Calculated properties

Compound & Symmetry & System & Functional & Remark & Result & experimental value \\
\hline
rhombohedral Cd$_{2}$SSe & R3m, No. 160 & - & PBE & - & theoretical band gap 0.59 eV & - \\
CoCu3 & Pm-3m & - & PBEsol & - & volume 11.1 Å³/atom & - \\
tetragonal ZrRu$_{2}$N$_{3}$ & I4/mmm, No. 139 & - & PBE & - & largest spin moment on one atom 0.430 μB & - \\
InGaSe$_{2}$ & - & two-dimensional crystal, +0.8% uniaxial strain along a shortest lattice vector & PBEsol & - & lattice constant a 3.892 Å; lattice constant b 20.08 Å; mean distance to the nearest neighbour 2.517 Å; height between the outermost atoms 5.276 Å; shortest distance from Ga to its first shell of neighbours 2.452 Å; longest distance from Ga to its first shell of neighbours 2.603 Å & - \\
Na2Pb6BiSbO12 & R-3 & - & PBE+D3 & - & theoretical band gap 1.04 eV & - \\
rhombohedral Li$_{2}$TaNbO$_{6}$ & R3, No. 146 & - & PBEsol & - & volume 10.5 Å³/atom & - \\
monoclinic Al$_{5}$PAs$_{2}$Sb$_{2}$ & Cm, No. 8 & - & PBE & - & shear modulus (Hill average) 35.80 GPa; Young's modulus (Hill average) 89.88 GPa & - \\
tetragonal CsPbIF$_{2}$ & P4/mmm, No. 123 & - & PBE & - & elastic constant C13 7.34 GPa; elastic constant C33 39.48 GPa; elastic constant C44 3.35 GPa; Poisson's ratio (Hill average) 0.322 & - \\
4H diamond (C) & P6$_{3}$/mmc, No. 194 & - & GFN1-xTB (tight binding) & - & bulk modulus 530 GPa & C (diamond, Fd-3m): bulk modulus 443 GPa (polycrystal, CVD diamond) \\
trigonal YAlP$_{2}$ & P3m1, No. 156 & - & PBE & - & hole mass (harmonic mean over directions) 1.309 m_e; shear modulus (Hill average) 8.19 GPa; Young's modulus (Hill average) 23.49 GPa; elastic constant C11 84.43 GPa; elastic constant C12 40.38 GPa & - \\
orthorhombic WMoGeSi$_{3}$ & Amm2, No. 38 & - & PBEsol & doubtful & density of states within about 0.2 eV of the Fermi level 0.104 states/eV per atom & - \\
cubic perovskite SrZrO$_{3}$ & - & - & optB88-vdW & - & theoretical band gap 3.29 eV & - \\
orthorhombic BaCu$_{3}$O$_{4}$ & Cmmm, No. 65 & +1% biaxial strain in the (001) plane & PET-OMat-S (machine-learned potential) & - & energy relative to the unstrained cell 2.913 meV/atom; mean in-plane stress, positive in tension 2.963 GPa & - \\
orthorhombic RuNbO$_{4}$ & Cmmm, No. 65 & +2.4% biaxial strain in the (001) plane & PBE & - & longest distance from Ru to its first shell of neighbours 2.085 Å; strain normal to the (001) plane -2.000 % & - \\
tetragonal AlTaC$_{2}$ & P4/mmm, No. 123 & - & PBEsol & - & volume 10.4 Å³/atom & - \\
orthorhombic La$_{2}$Cl$_{3}$I$_{3}$ & Amm2, No. 38 & +1.5% uniaxial strain along [100] & PBE+D3(BJ) & - & lattice constant a 9.592 Å; lattice constant b 4.287 Å; lattice constant c 12.33 Å; density 5.011 g/cm³; mean distance to the nearest neighbour 3.020 Å; shortest distance from I to its first shell of neighbours 3.256 Å & - \\
monoclinic WMoTe$_{4}$ & P2$_{1}$/m, No. 11 & +4.5% shear strain between [010] and [001] & PBE+D3(BJ) & - & theoretical band gap 0.00 eV & - \\
trigonal ZrSiC$_{2}$ & P3m1, No. 156 & +0.8% biaxial strain in the (0001) plane & r2SCAN & - & volume 13.5 Å³/atom & - \\
monoclinic Sr$_{3}$Ru$_{2}$S$_{7}$ & C2/m, No. 12 & - & optB88-vdW & - & theoretical band gap 0.00 eV & - \\
SbCl$_{3}$ & - & two-dimensional crystal & HSE06 & - & theoretical smallest direct gap 3.709 eV & - \\
orthorhombic GdZn$_{3}$ & Pmmm, No. 47 & - & PBE & not the ground state & volume 20.1 Å³/atom & - \\
orthorhombic MgZnO$_{2}$ & Pmn2$_{1}$, No. 31 & +1% uniaxial strain along [010] & PBE & - & mean electron effective mass 0.28 m_e & - \\
tetragonal Sr$_{2}$HfPbO$_{6}$ & P4/m, No. 83 & - & MACE-MPA-0+D3(BJ) (machine-learned potential) & - & shear modulus (Hill average) 77.48 GPa; Young's modulus (Hill average) 195.9 GPa; elastic constant C11 211.9 GPa; elastic constant C12 89.35 GPa; elastic constant C13 89.11 GPa; elastic constant C33 304.3 GPa & - \\
ZrMoMn2Ru4 & R-3m & - & PET-OMat-S (machine-learned potential) & - & shear modulus (Hill average) 71.95 GPa; Young's modulus (Hill average) 193.6 GPa; elastic constant C11 329.3 GPa; elastic constant C12 159.7 GPa; elastic constant C13 141.7 GPa; elastic constant C33 337.6 GPa & - \\
rhombohedral VNbCN & R3m, No. 160 & -2.4% biaxial strain in the (0001) plane, other dimensions held & PBE & - & density of states within about 0.2 eV of the Fermi level 0.423 states/eV per atom; mean Fermi velocity 4.746 10⁵ m/s; energy relative to the unstrained cell 26.86 meV/atom; mean in-plane stress, positive in tension -18.54 GPa & - \\
MgSnO2 & P3m1 & - & PBEsol & - & formation energy -1.81 eV/atom & - \\
orthorhombic YReOs$_{2}$Si$_{2}$ & Cmmm, No. 65 & at 3 GPa & LDA & - & density of states within about 0.2 eV of the Fermi level 0.710 states/eV per atom & - \\
monoclinic Pb$_{2}$MoO$_{5}$ & C2/m, No. 12 & - & HSE06@PBE & - & theoretical smallest direct gap 4.273 eV & - \\
MoS$_{3}$ & - & two-dimensional crystal, +1.5% uniaxial strain along a shortest lattice vector & HSE06 & doubtful: the cells may differ in a second way, such as a distortion that only some of them made, so their differences needn't come from the stated change & ionization energy 7.08 eV & - \\
orthorhombic BaSiN$_{2}$ & Cmce, No. 64 & -1% uniaxial strain along [010] & PBE & - & volume 15.6 Å³/atom & unstrained BaSiN2 (Cmce): volume 15.09 Å³/atom (150 K, diffraction) \\
Zn2SSe & R3m & - & PBEsol & - & theoretical smallest direct gap 1.415 eV & - \\
rhombohedral Sn$_{3}$PO$_{4}$F$_{3}$ & R3, No. 146 & +0.5% biaxial strain in the (0001) plane & HSE06@PBE & - & theoretical band gap 4.88 eV & unstrained Sn3PO4F3 (R3): band gap 4.31 eV (powder, 295 K, diffuse reflectance) \\